Ti4W5 in #164, under biaxial strain of +2% in the (10-10) plane by EAM (force field) → mean atomic volume 17.0 Å³/atom
ordered SrZn2Ge0.5Si1.5 in #115, under biaxial strain of +2% in the (001) plane by DFT (r2SCAN) → mean atomic volume 20.0 Å³/atom
NiAl in #198 by DFT (PBEsol) → mean atomic volume 12.0 Å³/atom; vs measured: NiAl (Pm-3m): volume = 11.96 Å³/atom (diffraction)
RbSbSeTe in R3m by DFT (PBEsol) → mean atomic volume 33.1 Å³/atom
Na3AlF6 in #139 by MACE-MPA-0 (machine-learned potential) → mean atomic volume 14.9 Å³/atom; vs measured: Na3AlF6 (P21/c): volume = 11.72 Å³/atom (diffraction)
alpha-Zn3P2 in #137, [001] axis strained uniaxially by -2.4% by DFT (PBEsol) → mean atomic volume 17.8 Å³/atom; vs measured: unstrained Zn3P2 (P42/nmc): volume = 18.59 Å³/atom (diffraction)
Mo4AuGeC2 in #187 by DFT (r2SCAN) → mean atomic volume 13.6 Å³/atom
IrAl2 in #225, [111] axis strained uniaxially by -1% by CHGNet 0.3.0 (machine-learned potential) → mean atomic volume 17.2 Å³/atom
C12H12Br4CuN2 in #2, under biaxial strain of +1.6% in the (100) plane by r2SCAN+rVV10 → mean atomic volume 12.1 Å³/atom; vs measured: unstrained C12H12Br4CuN2 (P-1): volume = 12.62 Å³/atom (120 K, diffraction)
PtCu2Al3 in #164 by DFT (r2SCAN) → mean atomic volume 13.4 Å³/atom
chalcopyrite CuAlSe2 in I-42d, -1% uniaxial strain along [001] by SevenNet-l3i5 (machine-learned potential) → mean atomic volume 22.1 Å³/atom; vs measured: unstrained CuAlSe2 (I-42d): volume = 21.54 Å³/atom (diffraction)
Sr3RuFe2O9 in P-3m1, +0.5% biaxial strain in the (11-20) plane by DFT (PBEsol) → mean atomic volume 11.4 Å³/atom